First-principles data

Within DFT (r2SCAN), MnN2O8Sr2 (C2/m) (remark: doubtful: two programs disagree under PBEsol) is found to have a computed band gap of 1.42 eV. RhSbS (Pmn21) (-0.75% uniaxial strain along [100]) was studied in rSCAN (remark: doubtful: the gap is so narrow that the bands may be crossed or inverted), where its computed band gap equals 0.03 eV. AgAu4In (Cmmm) was studied in SG4, where its computed band gap equals 0.00 eV. Within GW (G0W0@r²SCAN), C3H20Cl2N2O5Pt (P-1) (at a pressure of 1.5 GPa) is found to have a computed band gap of 4.68 eV. S2Se2Te2Zr3 (P-3m1) (-1% equibiaxial strain in (0001)) was studied in BEEF-vdW, where its computed band gap equals 0.00 eV. Within hybrid DFT (HSE06), Ag2Al4IrPt (P4mm) (uniaxial [100] strain of -1.5%) is found to have a computed band gap of 0.00 eV. In3Al4AsBi6 (R3m) (+1.6% uniaxial strain along [0001], other dimensions held) was studied in hybrid DFT (HSE06), where its computed band gap equals 0.00 eV. ordered AsSe1.5S0.5 (Cm) (fixed Sb2Se3S cell) was studied in HSE06+D3, where its computed band gap equals 1.10 eV. IrRuSi3V (Pmm2) was studied in OFR2, where its computed band gap equals 0.00 eV. C10H16N2O2 (P-1) was studied in rVV10, where its computed band gap equals 3.06 eV. Al4Ru5Ti (P4/mmm) was studied in MS-PBEl, where its computed band gap equals 0.00 eV. Within DFT (r2SCAN), N2TeZr2 (P-3m1) (uniaxial [11-20] strain of -0.75%) is found to have a computed band gap of 0.00 eV. Within hybrid DFT (HSE06), InS (Pnnm) is found to have a computed band gap of 2.56 eV. As measured, it has a band gap of 1.9 eV (orthorhombic). Cd2Hg2MgSe5 (C2) was studied in B3PW91, where its computed band gap equals 1.31 eV. As2Ga3N (I-4m2) was studied in DFT (r2SCAN), where its computed band gap equals 0.00 eV. Within HSE12s, chalcopyrite copper aluminum telluride (uniaxial [100] strain of -1.6%) is found to have a computed band gap of 2.34 eV. When unstrained CuAlTe2 (I-42d) is measured, the band gap is 2.06 eV. As6B7N (I-4m2) (fixed B7NP6 cell) was studied in hybrid DFT (HSE06), where its computed band gap equals 0.65 eV. Within hybrid DFT (HSE06), CuAgZnSiSe2Te2 (C2) is found to have a computed band gap of 0.92 eV. Within vdW-DF-cx, Cd2HgSeTe2 (Imm2) (on the lattice of Pb2HgSeTe2) is found to have a computed band gap of 0.00 eV. Li2Se2AsPS2 (Pm) was studied in DFT (PBEsol), where its computed band gap equals 0.00 eV. 1T-palladium diselenide (initial space group C2/m) was studied in HSE06+D3(BJ), where its computed band gap equals 0.00 eV. In the lab, PdSe2 (distorted pyrite-type orthorhombic, Pbca) shows a band gap of 0.4 eV. Al2CuNiRu2 (P4mm) (at a pressure of 5 GPa) was studied in DFT (LDA), where its computed band gap equals 0.00 eV. iridium pernitride (P2_1/c) was studied in hybrid DFT (HSE06), where its computed band gap equals 1.08 eV. B2F8Ta (C2/m) was studied in rev-vdW-DF2 (remark: doubtful: the cells may be in different spin or electronic states, so their differences needn't come from the stated change), where its computed band gap equals 0.00 eV. Sc6CrIr5 (Immm) (at 3 GPa) was studied in DFT (PBEsol), where its computed band gap equals 0.00 eV. Within HSE06+D3(BJ), C6H2I2N2O (P2_12_12_1) is found to have a computed band gap of 2.51 eV. Within DFT (LDA), AgFO2 (C222_1) is found to have a computed band gap of 0.00 eV. Within DFT (LDA), AuBi4CuIn2 (P3m1) (+1% equibiaxial strain in (0001)) is found to have a computed band gap of 0.00 eV. YCsO2 (P63/mmc) was studied in DFT (PBEsol), where its computed band gap equals 1.04 eV. Si3Zr (Pm-3m) was studied in GAM, where its computed band gap equals 0.00 eV. 2H-niobium diselenide (P6_3/mmc) (uniaxial [1-100] strain of +4.5%) was studied in MS-B86bl, where its computed band gap equals 0.00 eV. Measurements on unstrained NbSe2 (P63/mmc) find a band gap of 0 eV (a metal, no gap). Li2RaGeSe4 (I-42m) (-0.8% uniaxial strain along [100]) was studied in hybrid DFT (HSE06), where its computed band gap equals 2.46 eV.